Computed values

## SnGeS2 (space group P21/c)
r2SCAN+rVV10 results
average volume per atom: 22.9 Å³/atom

## Ir8Si5 (space group Pm-3m)
r²SCAN results
average volume per atom: 14.1 Å³/atom

## Sn2Ge (space group P42/ncm)
r²SCAN results
average volume per atom: 31.9 Å³/atom

## Cs4CdTe3 (space group P42/mnm)
r2SCAN+rVV10 results
average volume per atom: 47.6 Å³/atom

## Li4WO5 (space group P-1)
r2SCAN+U results
average volume per atom: 8.9 Å³/atom

## BaPd5Sb4 (space group I-4)
r²SCAN results
average volume per atom: 24.1 Å³/atom

## NbMnB4 (space group P6/mmm)
r²SCAN results
average volume per atom: 8.6 Å³/atom

## Mn2AlB4 (space group Immm)
r²SCAN results
average volume per atom: 8.4 Å³/atom

## SnO2 (space group Pnma)
HSE results
average volume per atom: 13.2 Å³/atom
measured: SnO2 (P42/mnm): volume = 11.91 Å³/atom (diffraction)

## RbY4BiTe4 (space group R3m)
r2SCAN+rVV10 results
average volume per atom: 32.4 Å³/atom

## Hf3NbN4 (space group Pm-3m)
r²SCAN results
average volume per atom: 11.4 Å³/atom

## Re6RuOs (space group P-6m2)
r²SCAN results
average volume per atom: 14.5 Å³/atom